DFT results

| Formula | Symmetry | System | Theory | Remark | Result | measured |
|---|---|---|---|---|---|---|
| monoclinic Se (selenium) | C2/c | - | rev-vdW-DF2 | - | atomic volume 29.5 Å^3/atom | Se (P21/c): volume 28.47 Å³/atom (173 K, diffraction) |
| LuFeC2 | P4/nmm | - | r²SCAN | doubtful | atomic volume 11.1 Å^3/atom | - |
| C4H16B5NO11 | P1 | +1.5% biaxial strain in the (001) plane | rVV10 | doubtful: the cell isn't fully relaxed | average electron effective mass 0.72 m0 | - |
| tetragonal Ti2Ir2Co2CdGa | P-4m2 | - | PET-OMat-S (machine-learned potential) | - | min. optical phonon freq. at Γ (imag. as negative) 86.63 cm-1 | - |
| hcp krypton | - | at 1.5 GPa | HSE06+D3 | - | theoretical smallest valence-to-conduction band gap at the same k-point 8.803 eV; G_Hill 3.48 GPa; Young's modulus (Voigt–Reuss–Hill average) 9.26 GPa; elastic stiffness constant C11 14.27 GPa; elastic stiffness constant C12 7.75 GPa; elastic stiffness constant C13 5.35 GPa | Kr (solid, Fm-3m) at ambient pressure: band gap 11.6 eV (single crystal) |
| rhombohedral Li3CuBr6 | R3 | - | BEEF-vdW | - | max. atomic spin moment m_s 0.573 Bohr magnetons | - |
| trigonal ZrTaGaC | P-3m1 | - | r²SCAN | - | atomic volume 15.5 Å^3/atom | - |
| trigonal Sc2H2FBr3 | P3m1 | +6.75% shear deformation between [11-20] and [0001] | rev-vdW-DF2 | - | total energy per atom referenced to zero strain 1.441 meV per atom; tangential stress 0.341 GPa | - |